Simulation summary

r2SCAN meta-GGA run on PbZnTe2 (#140) finished: lattice constant a = 8.026 Å, c lattice constant = 7.112 Å, calculated density = 7.652 g cm⁻³, average nearest-neighbor distance = 2.881 Å
GGA-PBE run on Hf2Ti3B2C3 (Cm), +0.5% biaxial strain in the (010) plane finished: lattice constant a = 10.17 Å, lattice constant b = 4.553 Å, c lattice constant = 7.216 Å, calculated density = 7.810 g cm⁻³, average nearest-neighbor distance = 2.217 Å, minimum distance from C to its nearest neighbors = 2.144 Å
GGA-PBEsol run on HfSiC2 (R3m), -3% biaxial strain in the (0001) plane finished: lattice constant a = 3.184 Å, c lattice constant = 67.63 Å, calculated density = 7.740 g cm⁻³, average nearest-neighbor distance = 1.956 Å, minimum distance from Hf to its nearest neighbors = 2.058 Å, maximum first-shell bond length around hafnium = 2.223 Å
GGA-PBE run on Ho3Ni2Al9 (Immm) finished: lattice constant a = 4.220 Å, lattice constant b = 9.874 Å, c lattice constant = 12.08 Å
DFT-LDA run on NiSnO2Cl2, sheet finished: lattice constant a = 3.335 Å, lattice constant b = 3.965 Å, average nearest-neighbor distance = 2.149 Å, thickness between the outermost atoms = 5.147 Å, minimum distance from O to its nearest neighbors = 2.011 Å, maximum first-shell bond length around oxygen = 2.204 Å
r2SCAN meta-GGA run on SiGe (P3m1) finished: lattice constant a = 3.905 Å, c lattice constant = 12.90 Å, calculated density = 3.925 g cm⁻³, average nearest-neighbor distance = 2.388 Å
GGA-PBE run on CsH2PO4 (#11), -1.5% isotropic strain within the (001) plane finished: lattice constant a = 4.880 Å, lattice constant b = 6.354 Å, c lattice constant = 8.091 Å, calculated density = 3.161 g cm⁻³, average nearest-neighbor distance = 1.479 Å, minimum distance from O to its nearest neighbors = 1.028 Å; vs experiment: CsH2PO4 (P21/m): a = 7.912, b = 6.383, c = 4.88 Å (X-ray diffraction, on the paper's own axes); unstrained CsH2PO4 (P21/m): density = 3.304 g/cm³ (298 K)
PBE+D3(BJ) run on ReSSe (#186) finished: lattice constant a = 3.131 Å, c lattice constant = 12.58 Å, calculated density = 9.244 g cm⁻³, average nearest-neighbor distance = 2.435 Å